First-principles data

With PBEsol+U, we obtain for a neutral Mn-on-As antisite (site 2 of 2) in MnHfAs2O8 (I-4m2) (36-atom cell) (remark: not the ground state) a net magnetic moment of the simulation cell (spin only) of 17 μ_B and a maximum site-projected spin moment of 4.680 μ_B. With r²SCAN, we obtain for PtPd8 (001) (I4/mmm) (3.9 Å film) an average nearest-neighbour interatomic distance of 2.682 Å, a vertical distance between the film's topmost and bottommost nuclei of 2.083 Å and a shortest nearest-neighbor distance of 2.666 Å. Calculations on a substitutional Sr impurity at the Y site (12-fold site) in Y4CuIn (P21/m) (1 in 16) with mBEEF yield a mean density of states in a window of roughly ±0.4 eV centred on EF of 0.912 states/eV per atom. Calculations on Sc2SbSe (11-20) (R-3m) (9.9 Å film) with GGA-PBEsol yield an average nearest-neighbour interatomic distance of 2.699 Å, a vertical distance between the film's topmost and bottommost nuclei of 8.446 Å and a shortest nearest-neighbor distance of 2.586 Å. With rev-vdW-DF2, we obtain for a substitutional Bi impurity at the W site (site 2 of 2) in NbW2MoS8 (Pmm2) (1 in 4) a substitution energy E_sub of 5.5 eV. With SCAN+rVV10, we obtain for MgAgCu2 (I4/mmm) (remark: doubtful: it includes the strain energy of another functional's geometry) an E_f of 0.0 eV/atom. With GGA-PBEsol, we obtain for HPbOI (010) (Pnma) (4.2 Å film) a surface energy γ of 0.2 J/m². Calculations on a neutral H interstitial defect in AuNbS3 (Cmcm) (30-atom cell) with HSEsol yield a mean density of states in a window of roughly ±0.4 eV centred on EF of 0.127 states/eV per atom. Calculations on a substitutional Pb impurity at the Sn site (site 1 of 2) in La8Sn5P (I-4) (1 in 10) with r²SCAN yield a mean density of states in a window of roughly ±0.4 eV centred on EF of 0.660 states/eV per atom. With HSE, we obtain for the (11-20) surface of Cd3ZnS3Te (P3m1) (8.3 Å film) an electron affinity χ of 3.7 eV. With r²SCAN, we obtain for the (001) surface of Ba5As2 (C2/c) (12.9 Å film) a surface energy γ of 0.5 J/m². Calculations on La4Ir3RhAu2 (Cm) with r²SCAN yield a K0 of 92 GPa. With HSE, we obtain for a neutral S-site vacancy (next to 3 Ni and 1 S) in Ni3CuS8 (R-3) (24-atom cell, from the pure elements) (remark: doubtful: it includes the strain energy of another functional's geometry) a formation energy E_f of -0.1 eV. Calculations on Mg5In6Ga (001) (Immm) (20.2 Å film) with N12 (remark: doubtful) yield a mean density of states in a window of roughly ±0.2 eV centred on EF of 0.394 states/eV per atom. Calculations on a neutral Al-site vacancy in Zr3Ir2RhAl3 (P31m) (27-atom cell) with HSE yield a mean density of states in a window of roughly ±0.4 eV centred on EF of 0.447 states/eV per atom. With r²SCAN, we obtain for Nb3SiC (Cmcm) a mean density of states in a window of roughly ±0.4 eV centred on EF of 0.418 states/eV per atom. With vdW-DF-C09, we obtain for a neutral C vacancy (site 1 of 5) in Nb2Si3C5 (P3m1) (40-atom cell, from the pure elements) (remark: doubtful: it includes the strain energy of another functional's geometry) a formation energy E_f of 2.1 eV. With HSE, we obtain for AgInS2 (100) (Pmn21) (8.2 Å film) an ionisation energy of 6.5 eV. With GGA-PBEsol, we obtain for Mn2ZnC (P63/mmc) a calculated bandgap of 0.0 eV. With r²SCAN, we obtain for SnS (001) (P212121) (19.4 Å film) an electron affinity χ of 3.7 eV. Experimentally, SnS (Pnma) has an electron affinity of 3.65 eV (single crystal, 300 K, XPS and IPES). Calculations on a freestanding sheet of NiSe (P-3m1) (2 layers) with r2SCAN+rVV10 yield a work function of 4.9 eV. With HSE, we obtain for zircon-type NdCrO4 (110) (5.1 Å film) (remark: doubtful) an electron affinity χ of 4.1 eV. Calculations on PtAg (10-10) (P-3m1) (9.6 Å film) with HSE (remark: doubtful: it includes the strain energy of another functional's geometry) yield a surface energy γ of 1.1 J/m². Calculations on BaRuIrGe2 (100) (I-4m2) (8.5 Å film) with GGA-PBEsol yield a surface energy γ of 1.5 J/m². Calculations on NaBH3 (P-1) with HSE yield a calculated bandgap of 5.9 eV. With PBEsol+SOC, we obtain for Tm2Ni2Al (Immm) a net spin moment of 0.5 Bohr magnetons per atom. With GGA-PBEsol, we obtain for Si3C (P-3m1) a mean density of states in a window of roughly ±0.4 eV centred on EF of 0.224 states/eV per atom. With r²SCAN, we obtain for WZ GaAs a Voigt–Reuss–Hill shear modulus of 46.88 GPa, a modulus of elasticity (Hill average) of 115.5 GPa, a stiffness matrix element C11 of 139.0 GPa, a stiffness matrix element C12 of 44.91 GPa, a stiffness matrix element C13 of 27.83 GPa and a stiffness matrix element C33 of 167.2 GPa. When GaAs (F-43m) is measured, the shear modulus is 46.6 GPa and the Young's modulus is 117 GPa. Calculations on Pr2Ag2O5 (C2/m) with SevenNet-0 (machine-learned potential) yield an E_f of -1.9 eV/atom. Calculations on a substitutional vanadium impurity at the Mo site (site 2 of 3) in WMo3S2Se6 (Pm) (1 in 6) with r2SCAN+rVV10 yield a substitution energy E_sub of 0.1 eV. With DFT-LDA, we obtain for the (10-10) surface of NiCu5 (P-3m1) (6.5 Å film) a mean density of states in a window of roughly ±0.2 eV centred on EF of 0.569 states/eV per atom, a spin polarization near the Fermi level of -21.80 % and a maximum site-projected spin moment of 0.302 μ_B. Calculations on a substitutional Cl impurity at the S site (site 1 of 2) in Cu2CdSiS3Se (Cm) (1 in 12) with HSE yield a calculated largest Eg near the Fermi energy of 1.726 eV and a calculated E_LUMO − E_HOMO of 0.000 eV.